Calculated properties

PbTi2SiO8 (No. 156), at 2 GPa by r2SCAN => calculated band-gap energy 2.4 eV
CsRbBa2Cl6 (No. 123), on the lattice of CsRbPb2Cl6 by PBE0@PBE => calculated band-gap energy 6.5 eV
Nb2Mo5 (Fmmm), +1% uniaxial strain along [100] by PBE => calculated band-gap energy 0.0 eV
CuTe2Cl (P21/c) by HSEsol => calculated band-gap energy 1.2 eV; vs experimental value: optical gap = 1.2 eV (single crystal, 298 K, spectral reflectance)
YScGa2N4 (No. 166), on the lattice of YScIn2N4 by LDA => calculated band-gap energy 1.4 eV
GeSb2SeTe3 (No. 8), -3% biaxial strain in the (010) plane by LDA => calculated band-gap energy 0.0 eV
hexagonal LaCl3 (P63/m), at 8 GPa by PBE0@PBE => calculated band-gap energy 7.4 eV; vs experimental value: LaCl3 (P63/m) at ambient pressure: optical gap = 6.53 eV (10 K, luminescence excitation spectrum)
InNbO4 (P21/c) by PBEsol => calculated band-gap energy 2.3 eV
Cu3In (Pm-3m) by r2SCAN => calculated band-gap energy 0.0 eV
Sc2GeSiO7 (Cm), +1.6% biaxial strain in the (010) plane by HSE06 => calculated band-gap energy 6.3 eV
RhCo (No. 166), at 3 GPa by PBEsol => calculated band-gap energy 0.0 eV
Ag2FBr (No. 38), at 12 GPa by PBEsol => calculated band-gap energy 0.0 eV